{"formula": "ZnAl2SnO6", "sg": "#12", "xc": "r2SCAN+rVV10", "V/N [Å³ per atom]": 10.3}
{"formula": "Cs2SrSnI6", "sg": "#31", "xc": "r2SCAN", "V/N [Å³ per atom]": 49.7}
{"formula": "YRh3B2", "sg": "#191", "xc": "r2SCAN", "V/N [Å³ per atom]": 13.1}
{"formula": "NaTiHg", "sg": "Pbcm", "xc": "r2SCAN", "V/N [Å³ per atom]": 22.5}
{"formula": "LaCu2Au4", "sg": "P21/c", "xc": "r2SCAN", "V/N [Å³ per atom]": 18.4}
{"formula": "Sc2GaN3", "sg": "#62", "xc": "r2SCAN", "V/N [Å³ per atom]": 13.7}
{"formula": "ZnTa2N4", "sg": "Pmn21", "xc": "r2SCAN", "V/N [Å³ per atom]": 11.7}
{"formula": "Cu2Zn3S4", "sg": "C2", "xc": "r2SCAN+rVV10", "V/N [Å³ per atom]": 17.8}
{"formula": "PbSnTe2", "sg": "#227", "xc": "r2SCAN+rVV10", "V/N [Å³ per atom]": 33.0}
{"formula": "TbZrVO6", "sg": "#129", "xc": "r2SCAN", "V/N [Å³ per atom]": 12.9}
{"formula": "Sc2NbO5", "sg": "#1", "xc": "r2SCAN", "V/N [Å³ per atom]": 11.7}
{"formula": "W2Mn21B6", "sg": "#107", "xc": "r2SCAN", "V/N [Å³ per atom]": 10.9}
{"formula": "Be3P2", "sg": "P-421m", "xc": "r2SCAN", "V/N [Å³ per atom]": 12.8}
{"formula": "cubic CaTiO3", "sg": "Pm-3m", "experimental value": "CaTiO3 (Pnma): volume = 11.17 Å³/atom (298 K, diffraction)", "xc": "r2SCAN", "V/N [Å³ per atom]": 11.4}
{"formula": "PtO2(NO2)(NO3)", "sg": "#11", "xc": "r2SCAN+rVV10", "V/N [Å³ per atom]": 11.8}
{"formula": "ScHf3N5", "sg": "#63", "xc": "r2SCAN", "V/N [Å³ per atom]": 11.8}
{"formula": "CoWO4(CO2)", "sg": "#7", "xc": "r2SCAN+U+rVV10", "V/N [Å³ per atom]": 16.8}
{"formula": "NaAlO2", "sg": "#33", "xc": "r2SCAN+rVV10", "V/N [Å³ per atom]": 12.2}
{"formula": "TmTe", "sg": "#187", "experimental value": "TmTe (Fm-3m): volume = 27.57 Å³/atom (diffraction)", "xc": "r2SCAN", "V/N [Å³ per atom]": 28.1}
{"formula": "Cr6Ru", "sg": "#166", "xc": "r2SCAN", "V/N [Å³ per atom]": 13.1}
{"formula": "BaBeB4O8", "sg": "#186", "xc": "r2SCAN", "V/N [Å³ per atom]": 9.5}
{"formula": "MgAu3Al5", "sg": "#15", "xc": "r2SCAN", "V/N [Å³ per atom]": 18.5}
{"formula": "ZrFe3Co8Al4", "sg": "Pm-3m", "xc": "r2SCAN", "V/N [Å³ per atom]": 11.9}
{"formula": "olivine LiFePO4", "experimental value": "volume = 10.41 Å³/atom (293 K, diffraction)", "xc": "HSE06", "V/N [Å³ per atom]": 10.4}